PET-MAD-S 1.6+D3(BJ) (machine-learned potential) gives SnGeSSe3 (Pm) (remark: without LO-TO splitting) a highest Γ-point phonon frequency of 326 cm^-1.
PET-OMat-S (machine-learned potential) predicts that ordered Sn0.5GeSi1.5N4 (Pm) (-1% [001] uniaxial strain) has an atomic volume of 12.1 Å3/atom.
Experiment gives unstrained CoCl2 (R-3m) an optical gap of 3.35 eV (single crystal, charge-transfer absorption edge). B3LYP predicts that CdCl2-type CoCl2 (+0.8% [11-20] uniaxial strain) has a calculated band gap of 3.95 eV.
DFT-PBE predicts that Hf2NiCu (Amm2) ((001) biaxial strain, ε = +1%) has a mean density of states in a window of roughly ±0.2 eV centred on E_F of 0.973 states/eV per atom, an average v_F of 2.251 10⁵ m/s, an energy difference ΔE with respect to the unstrained lattice of 2.022 meV/atom and a mean biaxial stress (tension positive) of 1.836 GPa.
DFT (LDA) predicts that PtCoAl2 (Fm-3m) has a ΔE_f of -0.81 eV/atom.
SevenNet-l3i5 (machine-learned potential) gives CsP4F13 (I-4) (-2.25% [001] uniaxial strain) an atomic volume of 17.6 Å3/atom.
Measurements on VFeCoGe (alloy, Im-3m) find a saturation moment per atom of 0.4481 μB (100 K, magnetization isotherm to 3 T). DFT (LDA) predicts that VFeCoGe (F-43m) has a net spin moment of 0.48 μ_B/atom.
GLLB-SC gives ordered W0.5Mo0.5SeTe (P-6m2) a calculated smallest valence-to-conduction band gap at the same k-point of 0.477 eV.
DFT-PBEsol gives GaSb11 (Cm) (remark: doubtful) a mean density of states in a window of roughly ±0.4 eV centred on E_F of 0.362 states/eV per atom.
When Li2O (antifluorite, Fm-3m) is measured, the highest zone-centre phonon is 520 cm⁻¹ (powder, Raman spectroscopy). DFT-r2SCAN predicts that Li2O (Pn-3m) (remark: without LO-TO splitting) has a highest Γ-point phonon frequency of 751 cm^-1.
optB88-vdW gives AuFeV2O7 (C2) a maximum local spin moment of 3.896 μ_B.
When Li13Sn5 (P-3m1) at ambient pressure is measured, the volume is 18.20 Å³/atom (diffraction). SevenNet-0 (machine-learned potential) predicts that Li13Sn5 (P-3m1) (at 9 gigapascals) has an atomic volume of 15.0 Å3/atom.
DFT-PBE predicts that TiCoNi2Al2 (P3m1) ((0001) biaxial strain, ε = +2%) has an atomic volume of 12.8 Å3/atom.
MACE-MPA-0 (machine-learned potential) gives TiMoC (R3m) (remark: without LO-TO splitting) a highest Γ-point phonon frequency of 502 cm^-1.
SevenNet-0 (machine-learned potential) gives Mg2ZnO3 (I4/mmm) (+1.6% [100] uniaxial strain) (remark: without LO-TO splitting) a highest Γ-point phonon frequency of 554 cm^-1.
DFT-r2SCAN gives LaFeGa2O6 (I-42m) a net spin moment of 0.50 μ_B/atom.
DFT-PBEsol gives La4ZrSi2O12 (R-3) ((0001) biaxial strain, ε = -0.8%) an energy difference ΔE with respect to the unstrained lattice of 1.782 meV/atom and a mean biaxial stress (tension positive) of -2.813 GPa.
Experiment gives unstrained LiZnPS4 (I-4) an optical gap of 3.38 eV (at an unstated temperature). PBE0@PBE predicts that LiZnPS4 (I-4) ((001) biaxial strain, ε = -3%) has a calculated band gap of 4.57 eV.
B3LYP gives ordered Si0.5Ge0.5 (P21/m) (+2.4% biaxial (001) strain at constant perpendicular cell length) a calculated smallest valence-to-conduction band gap at the same k-point of 1.843 eV.
DFT-r2SCAN predicts that Bi4SbO4I (C2/m) has a mean density of states in a window of roughly ±0.2 eV centred on E_F of 0.034 states/eV per atom.
DFT (LDA) gives ordered W0.25Mo0.75S2 (P-6m2) ((0001) biaxial strain, ε = -2.4%) (remark: without LO-TO splitting) a highest Γ-point phonon frequency of 484 cm^-1.
r2SCAN+rVV10 predicts that TaNb7C4N4 (C2) (+2.4% biaxial strain in the (001) plane) has a mean density of states in a window of roughly ±0.4 eV centred on E_F of 0.535 states/eV per atom.
DFT-HSE06 predicts that MnTe2 (Pa-3) has a net spin moment of 1.29 μ_B/atom.
DFT-PBEsol predicts that InScAl4N6 (P3m1) has a mass density of 4.101 g/cm³, an average distance from each atom to its closest neighbor of 1.923 angstrom, a lattice parameter along the a axis of 3.237 angstrom, a lattice parameter c of 15.69 angstrom and an average nearest-neighbor distance at the 4-coordinate Sc site of 2.042 angstrom.
DFT-PBEsol gives an isolated sheet of ordered ZrSnS0.5Se3.5 (+2.4% in-plane uniaxial strain perpendicular to the shortest lattice vector) a mean density of states in a window of roughly ±0.2 eV centred on E_F of 0.183 states/eV per atom, an energy difference ΔE with respect to the unstrained lattice of 3.019 meV/atom and a σ_2D (uniaxial, tensile positive) of 1.109 N/m.
DFT-PBEsol predicts that PbCdH4 (P4/mmm) (at 6 gigapascals) has a mean density of states in a window of roughly ±0.2 eV centred on E_F of 0.105 states/eV per atom.
rSCAN predicts that β-Si3N4 (P63/m) (started as P63/m) (remark: doubtful: it includes the strain energy of another functional's geometry) has a ΔE (vs. P31c phase) of -3.41 meV/atom.
DFT-PBEsol predicts that Sr3Hf2SnO9 (P-3m1) (+0.8% biaxial strain in the (0001) plane) has a lattice parameter along the a axis of 5.821 angstrom, a lattice parameter c of 7.028 angstrom, a mass density of 7.105 g/cm³, an average distance from each atom to its closest neighbor of 2.214 angstrom, a shortest Hf–neighbor distance in the first coordination shell of 2.047 angstrom and a distance from Hf to its farthest first-shell neighbor of 2.052 angstrom.
DFT-PBEsol predicts that ordered Ga0.25Al0.75N (P3m1) has an atomic volume of 10.7 Å3/atom.
DFT-r2SCAN predicts that TaVMoO8 (Cm) has an atomic volume of 13.4 Å3/atom.
DFT-PBEsol predicts that InGa5SbAs5 (P3m1) has an atomic volume of 24.6 Å3/atom.
DFT-PBE gives Co3Cu3Al2 (R-3m) a calculated band gap of 0.00 eV.